At the r2SCAN level, K2C4N4IBr (#12) (remark: doubtful: the cell and its end members may not have kept one structure) shows an enthalpy of mixing ΔH_mix from the C2/m end members KC2N2I and KC2N2Br of 0.748 meV per atom.

According to HSE06, Cd4HgSeTe4 (#8) has a unit-cell parameter a of 7.944 angstrom, a cell parameter along the b axis of 4.586 angstrom, a cell parameter along the c axis of 18.87 angstrom, a crystallographic density D_x of 6.049 g/cm^3, an avg. NN distance r_NN of 2.785 angstrom and an interaxial angle β in the conventional cell of 98.10 degrees.

According to r2SCAN, BaIrSbF (#129) has a unit-cell parameter a of 4.312 angstrom, a cell parameter along the c axis of 9.720 angstrom, a crystallographic density D_x of 8.643 g/cm^3, an avg. NN distance r_NN of 2.631 angstrom and an average nearest-neighbor distance around Ir (CN = 4) of 2.621 angstrom.

According to TM, the (11-20) BiGaTeO6 surface (#149) (film thickness 10.4 Å) has a theoretical bandgap of 2.41 eV. Experiment gives bulk BiGaTeO6 (P312) a band gap of 3.49 eV (298 K, UV-vis diffuse reflectance).